Calculated properties

Task: estimate the DFT (LDA) result for Cu2O (space group Pn-3m) (remark: without LO-TO splitting).
Answer: highest optical phonon frequency at Γ 680 cm⁻¹
In the lab, Cu2O (Pn-3m) shows a highest zone-centre phonon of 605 cm⁻¹ (cuprite, single crystal, infrared reflectance with Kramers-Kronig transformation).

Task: estimate the r²SCAN+rVV10 result for TlHg3 (space group Pm-3m) (on the lattice of MgHg3) (remark: doubtful).
Answer: mean Fermi speed 13.98 10⁵ m/s

Task: estimate the DFT-PBE result for KHgSb (space group P63/mmc).
Answer: mean atomic volume 37 A^3/atom

Task: estimate the PBE+D3(BJ) result for TaZrTe4 (space group P2/m).
Answer: average distance from the Zr site to its 6 nearest neighbors 2.863 Å